First-principles data

| Compound | Symmetry | Case | Method | Remark | Maximum zone-center phonon frequency (no LO-TO splitting) [cm-1] | experimental value |
|---|---|---|---|---|---|---|
| tetragonal NaAlSi | P4/nmm, tetragonal | - | DFT-PBEsol | without LO-TO splitting | 400 | - |
| monoclinic In₃Na₅O₄ | Cm, monoclinic | - | MACE-MPA-0 (machine-learned potential) | without LO-TO splitting | 578 | - |
| zinc-blende InP | F-43m | -2% uniaxial strain along [111] | DFT-PBEsol | without LO-TO splitting | 302 | InP (F-43m): highest zone-centre phonon 304 cm⁻¹ (at room temperature, by Raman scattering, on a single crystal) |
| wurtzite GaN | P63mc | - | DFT-PBE | without LO-TO splitting | 656 | highest zone-centre phonon 692 cm⁻¹ (300 K, inelastic x-ray scattering) |
| PtS₂ (platinum disulphide) | - | 2D form, lattice fixed to that of PtSe₂ | DFT-PBEsol | without LO-TO splitting | 318 | - |
| rhombohedral ZnTiCO | R3m, rhombohedral | +1.5% biaxial strain parallel to (10-10), zero out-of-plane strain | PET-OMat-S (machine-learned potential) | without LO-TO splitting | 721 | - |
| hexagonal-diamond germanium | P6₃/mmc, hexagonal | (0001) in-plane biaxial strain of -2% | PET-OMat-S (machine-learned potential) | without LO-TO splitting | 290 | unstrained Ge (4-layer polytype, P63/mmc): highest zone-centre phonon 299 cm⁻¹ (powder, Raman) |
| trigonal Pt₂Au | P-3m1, trigonal | - | SevenNet-l3i5 (machine-learned potential) | without LO-TO splitting | 124 | - |
| Co2NiSi6 | I4/mmm | -2% uniaxial strain along [100] | MACE-MPA-0 (machine-learned potential) | without LO-TO splitting | 366 | - |
| trigonal Ga₂AlSbAs₂ | P3m1, trigonal | uniaxial strain ε = -1% along [11-20] | DFT-PBE | without LO-TO splitting | 355 | - |
| orthorhombic Pb₂Ti₂N₃F₃ | Pmmm, orthorhombic | - | SevenNet-l3i5 (machine-learned potential) | without LO-TO splitting | 769 | - |
| CoCl₂ (cobaltous chloride) | - | 2D form, uniaxial Δa/a_0 = -1.5%, with a the shortest lattice vector | SevenNet-0 (machine-learned potential) | without LO-TO splitting | 224 | - |
| rhombohedral Hf₃Nb₂C₅ | R-3m, rhombohedral | - | MACE-MPA-0 (machine-learned potential) | without LO-TO splitting | 687 | - |
| rhombohedral Ti₂NP | R-3m, rhombohedral | - | PET-OMat-S (machine-learned potential) | without LO-TO splitting | 503 | - |
| GaS (gallium monosulfide) | - | 2D form, biaxial strain ε_∥ = +1.2% | PET-OMat-S (machine-learned potential) | without LO-TO splitting | 337 | - |
| pyrite-type ruthenium ditelluride | - | (001) in-plane biaxial strain of +1% | PET-OMat-S (machine-learned potential) | without LO-TO splitting | 216 | unstrained RuTe2 (Pa-3): highest zone-centre phonon 247 cm⁻¹ (single crystal, 80 K, far-infrared reflectance peak) |
| trigonal ordered GaTe₀.₅Se₀.₅ | P-3m1, trigonal | (0001) in-plane biaxial strain of +3.6% | PBE+D3(BJ) | without LO-TO splitting | 279 | - |
| trigonal Hg₃S₂Se | P-3m1, trigonal | lattice fixed to that of Pb₃S₂Se | DFT-PBEsol | without LO-TO splitting | 115 | - |
| chalcopyrite lithium indium ditelluride | - | - | DFT-PBEsol | without LO-TO splitting | 333 | - |
| SnSeTe | - | sheet | DFT-PBE | without LO-TO splitting | 220 | - |
| tetragonal ordered Cd₀.₅Hg₀.₅Se | P-4m2, tetragonal | lattice fixed to that of ZnHgSe₂ | DFT-PBE | without LO-TO splitting | 207 | - |
| tetragonal ScTaO₄ (scandium orthotantalate) | I-4m2, tetragonal | - | DFT-PBE | without LO-TO splitting | 660 | - |
| NaAgF2 | P4/mmm | - | DFT-PBEsol | without LO-TO splitting | 278 | - |
| hexagonal SrFBr | P6₃/mmc, hexagonal | - | SevenNet-l3i5 (machine-learned potential) | without LO-TO splitting | 268 | - |